Simulation summary

Y4Ta16Bi4Sb5O4 (space group No. 65) | r2SCAN+rVV10 | V/N: 20 Å3/atom
CaBiAlTiO6 (space group No. 7) | r2SCANh | V/N: 11 Å3/atom
CsGaP2 (space group Cmme) | AMSET without the carriers' screening of phonons (r2SCAN's bands fitted to HSE06's, with spin-orbit coupling) | AMSET-calculated hole mobility μh at 900 K: 4 cm²/Vs | maximum p-type power factor at 900 K from AMSET: 10.2 μW/(cm K²) | p-type Seebeck coefficient S (10¹⁹ cm⁻³, 900 K, AMSET): 504 μV/K | maximum p-type thermoelectric figure of merit at 900 K (assumed κL): 0.59 | AMSET hole mobility along the second-best axis at 900 K: 2 cm²/Vs | intrinsic hole–polar-phonon scattering rate at 900 K: 419.5 per ps
PbHf3O8 (space group No. 3) | hybrid DFT (HSE06) | magnetic moment per atom: 0.0 μB/atom
Ti3GeC2 (space group No. 194) | DFT (r2SCAN) | G-modulus: 138 GPa | elastic modulus: 332 GPa [lab value: shear modulus 142 GPa (300 K, ultrasonic pulse echo), Young's modulus 343 GPa (312 MAX phase)]
Cs4In4O7 (space group No. 5) | hybrid DFT (HSE06) | calculated E_gap: 2.7 eV
LiTiRhSi (space group No. 216) | DFT (r2SCAN) | V/N: 13 Å3/atom
Rb2Cu2TiTe4 (space group No. 132) | r2SCAN+rVV10 | calculated direct gap Eg^dir: 1.23 eV
BaSe3 (space group P-421m), temperature: 300 | Boltzmann equation in r2SCAN+rVV10 | directionally averaged lattice thermal conductivity κL at 300 K from the r2SCAN phonon BTE: 1.32 W/m-K | lowest directional κL at 300 K (r2SCAN, phonon BTE): 1.28 W/m-K | κL,max/κL,min at 300 K (r2SCAN, BTE): 1.05 | mean fractional phonon linewidth at T = 300 K from r²SCAN Boltzmann transport calculations: 2.84 % | off-diagonal share of the lattice thermal conductivity at 300 K from r2SCAN Boltzmann transport: 7.04 % [lab value: thermal conductivity 1.07 W/(m K) (polycrystal, 295 K, total thermal conductivity of a semiconductor)]
olivine-type Mg2GeS4 | DFT (r2SCAN) | V/N: 21 Å3/atom
YS2 (space group No. 129) | DFT (r2SCAN) | 633 nm reflectivity contrast between light polarizations: 55 points
Ba3LaZr2Ti2N8 (space group No. 6) | r2SCAN+rVV10 | formation energy: -1.6 eV per atom
Sc3MgC (space group No. 221) | DFT (r2SCAN) | formation energy: -0.4 eV per atom
KNa8V3O3S9 (space group No. 4) | hybrid DFT (HSE06) | V/N: 22 Å3/atom
ordered chalcopyrite ZnSnP2 | DFT (r2SCAN) | high-frequency dielectric constant ε∞ (r2SCAN): 10.53 [lab value: electronic permittivity 8.08 (chalcopyrite, 300 K)]
ordered Sr0.5Ca0.5Ga2 (space group No. 191), (10-11)-oriented surface | DFT (r2SCAN) | surface formation energy: 1.0 J/m²
MgBi2 (space group No. 98) | r2SCAN+rVV10 | crystal density: 7.44 g/cm³ | cohesive energy: 2.41 eV per atom
SnGe2O6 (space group No. 150) | DFT (r2SCAN) | lattice thermal conductivity along the most conductive direction at 300 K (BTE, r2SCAN): 19.25 W/m-K
AgZnAuSiTe4 (space group No. 82) | r2SCAN+rVV10 | G-modulus: 19 GPa | elastic modulus: 50 GPa
PbLuCuSe2S (space group No. 62) | hybrid DFT (HSE06) | magnetic moment per atom: 0.0 μB/atom
TiSn3O8 (space group No. 7) | hybrid DFT (HSE06) | V/N: 12 Å3/atom
AuGaS2 (space group No. 43) | r2SCANh | V/N: 22 Å3/atom
NiVSi2O7 (space group No. 1) | r2SCAN+U | magnetic moment per atom: 0.0 μB/atom
pyrite-type PtP2 (space group No. 205) | r2SCAN's bands fitted to HSE06's (with spin-orbit coupling) | band gap Eg used in the calculation (HSE06 including spin–orbit interaction, overlap counted as negative): 1.79 eV
Zn6Mn5Ge3N14 (space group No. 143) | DFT (r2SCAN) | magnetic moment per atom: 0.0 μB/atom
double perovskite Ba2ScTaO6 (space group Fm-3m) | an optimally tuned hybrid (PBE-based) | optimally tuned αSR: 24.4 % | WF spread Ω for the orbital used to tune the hybrid: 1.46 Å²
Ag3Au3Ta2Te8 (space group R3m), (01-12) surface | r2SCAN+rVV10 | surface formation energy: 0.4 J/m²
PbBiMnO4 (space group No. 14), temperature: 300 | Boltzmann equation in PET-OMat, on a structure that the potential relaxed and DFT didn't | coherence fraction κC/κL at 300 K (MLIP, BTE): 29.04 % | four-phonon scattering fraction for heat-carrying phonons at 300 K (BTE, MLIP): 10.3 % | cutoff MFP giving half of the total lattice thermal conductivity at 300 K by the BTE with a machine-learned force field: 9.3 nm | BTE-calculated a-axis lattice thermal conductivity κL at T = 300 K using a machine learning potential (MLP): 0.76 W/m-K | BTE-calculated LTC along the b axis at 300 K using a machine-learning force field (MLFF): 0.89 W/m-K | lattice thermal conductivity along the c axis at 300 K (BTE, MLIP): 1.36 W/m-K
MnSiN2 (space group No. 33) | DFT (r2SCAN) (remark: without scattering by spins) | r2SCAN phonon thermal conductivity in the a direction at 300 K from Boltzmann transport theory: 43.83 W/m-K | κ_lat,b (300 K, BTE, r2SCAN): 41.12 W/m-K | κL,c(300 K) from DFT (r2SCAN) + phonon BTE: 44.63 W/m-K | isotope-pure κph at T = 300 K, averaged over directions (BTE, r2SCAN): 43.27 W/m-K | lattice thermal conductivity along the most conductive direction at 300 K (BTE, r2SCAN): 44.63 W/m-K
NaMgBSe3 (space group No. 62) | HSEsol (remark: without LO-TO splitting) | ω_max(Γ): 793 cm^-1
CaSn2P2 (space group R-3m), temperature: 300 | Boltzmann equation in PET-MAD, on a structure that the potential relaxed and DFT didn't | coherence fraction κC/κL at 300 K (MLIP, BTE): 2.00 % | four-phonon scattering fraction for heat-carrying phonons at 300 K (BTE, MLIP): 14.0 % | cutoff MFP giving half of the total lattice thermal conductivity at 300 K by the BTE with a machine-learned force field: 24.5 nm | BTE-calculated a-axis lattice thermal conductivity κL at T = 300 K using a machine learning potential (MLP): 6.77 W/m-K | BTE-calculated LTC along the b axis at 300 K using a machine-learning force field (MLFF): 6.77 W/m-K | lattice thermal conductivity along the c axis at 300 K (BTE, MLIP): 2.67 W/m-K
Ca2HfSnN4 (space group R-3m), start: r²SCAN, carriers: electrons | G₀W₀@r2SCAN | smallest principal electron effective mass (G₀W₀): 0.41 m_0 | G₀W₀ conduction-band effective mass in the heavy-mass direction: 0.85 m_0 | assured DOS mass md* for electrons from G₀W₀: 1.29 m_0 | electron complexity factor (G0W0): 4.2 | assured electron complexity factor (G0W0): 4.2